Computed values

Within HSE06, YSc3In4 (space group I4/mmm) is found to have a calculated band gap of 0.00 eV.
Al2S2Se2Zn (space group P2) was studied in r2SCAN+D3(BJ), where its calculated band gap equals 2.93 eV.
Within LDA, Li3TaO4 (trilithium tantalate) (space group C2/m) ((001)-plane biaxial strain: -3%) is found to have a calculated band gap of 2.15 eV. Measurements on unstrained Li3TaO4 (alloy, Fm-3m) find a band gap of 4.65 eV.
Within LDA, Ga2GeNi2 (space group P-3m1) is found to have a calculated band gap of 0.00 eV.
Within LC-ωPBE, ordered In0.75Ga0.25As (space group P-4m2) is found to have a calculated band gap of 5.05 eV. As measured, In0.75Ga0.25As (alloy, F-43m) has a band gap of 0.57 eV (13 K, photoluminescence).
Within HSE06, ordered TiPtGe0.5Si0.5 (space group P-4m2) ((001)-plane biaxial strain: +2.4%) is found to have a calculated band gap of 1.46 eV.
BNbO4 (space group F-43m) was studied in BEEF-vdW, where its calculated band gap equals 4.41 eV.
Within HSE06, Al2GaB2P5 (space group Cm) (+3% uniaxial strain along [010]) is found to have a calculated band gap of 1.40 eV.
Sr2Sc2O5 (space group C2/m) was studied in HSE06, where its calculated band gap equals 4.94 eV.
Within GGA-PBEsol, ordered Sc0.25Ga0.25Al0.5N (space group Cmmm) (+2.4% strain along the [100] axis, no transverse cell relaxation) is found to have a calculated band gap of 1.97 eV.
Mg5NbO6 (space group C2/m) was studied in GGA-PBEsol (remark: doubtful: a missing or small moment may come from starting with too little spin, or none), where its calculated band gap equals 0.00 eV.
Within LMBJ, AsCaMg2Sb (space group P3m1) is found to have a calculated band gap of 1.42 eV.
Within HSE06, ordered Sr0.75Ca0.25O (space group Pm-3m) is found to have a calculated band gap of 4.84 eV.
Within HSE06, Ga4Al2N3As3 (space group P-4m2) is found to have a calculated band gap of 0.00 eV.
ordered BeSn0.5Si0.5P2 (space group I-4) was studied in GW (G0W0@r2SCAN), where its calculated band gap equals 1.83 eV.
Within HSE06, AlGa3N3P (space group R3m) ((0001)-plane biaxial strain: +1%) is found to have a calculated band gap of 0.99 eV.